PbO (space group Pmn2₁) / optB86b-vdW / computed lowest direct bandgap: 1.790 eV; vs observed: PbO (P4/nmm): smallest direct gap 2.84 eV (300 K, optical absorption)
AuCuSn₈ (space group C222) / DFT (PBE) (remark: doubtful) / electronic density of states near the Fermi level (within about 0.2 eV): 0.446 states/eV per atom